Crystal & Symmetry & System & lab value & Functional & Remark & Result \\
\hline
tetragonal ThSiO4 & I4_1/a & - & ThSiO4 (I41/amd): volume = 13.43 Å³/atom (diffraction) & DFT-r2SCAN & - & average volume per atom 12.1 Å³ per atom \\
Sr2Rh & I4/mcm & - & - & DFT-r2SCAN & - & incompressibility 35 GPa \\
cubic (NF4)(BF4) & P-43m & - & - & r2SCAN+rVV10 & - & enthalpy of formation -1.59 eV per atom \\
tetragonal TiGeVO6 & P-42_1m & - & - & r2SCAN+U & - & magnetic moment per atom 0.00 μB per atom \\
cubic Rb2LiYCl6 & Fm-3m & - & - & r2SCAN+rVV10 & - & average volume per atom 26.9 Å³ per atom \\
tetragonal ErScZr2Ru4 & P4/mmm & - & - & DFT-r2SCAN & 4f moments left out & magnetic moment per atom 0.00 μB per atom \\
monoclinic Mn3FeO4 & C2/m & - & - & r2SCAN+U & - & enthalpy of formation -1.83 eV per atom \\
tetragonal Hf4Si3AsTe4 & P-42m & - & - & DFT-PBEsol & - & average volume per atom 21.7 Å³ per atom \\
tetragonal Y5Ir2Si & I4/mcm & spin-orbit: if heavy & - & the Boltzmann equation for a metal (on r2SCAN's electron-phonon coupling, with PBEsol's spin-orbit correction) & - & phonon-limited electrical resistivity at 300 K 265.81 μΩ·cm; lowest principal value of ρe-ph at 300 K from r2SCAN with any correction for spin-orbit interaction 242.06 μΩ·cm; ρ_max/ρ_min over directions (r2SCAN, SOC-corrected where applicable) 1.15; electron mean free path λ (300 K) 1.3 nm; electron transport relaxation time τtr at 300 K (Drude model, r2SCAN, incl. any SOC correction) 5.8 fs; r2SCAN resistivity of a square wire of width 8 nm at 300 K, including any spin-orbit correction 262.6 μΩ·cm \\
orthorhombic La2O2Te5 & Cmcm & - & - & rev-vdW-DF2 & - & enthalpy of formation -1.64 eV per atom \\
trigonal NaFeAlH6 & P312 & - & - & DFT-HSE06 & - & theoretical lowest direct bandgap 3.50 eV \\
tetragonal MnB4 & P4_2/nmc & - & - & DFT-r2SCAN & - & maximum on-site magnetic moment 0.91 μB; saturation magnetic polarisation Js 0.33 T; abs((N_↑ − N_↓)/(N_↑ + N_↓)) at EF 95 %; ferromagnetic stabilization energy relative to the lowest competing magnetic order 115 meV per magnetic atom \\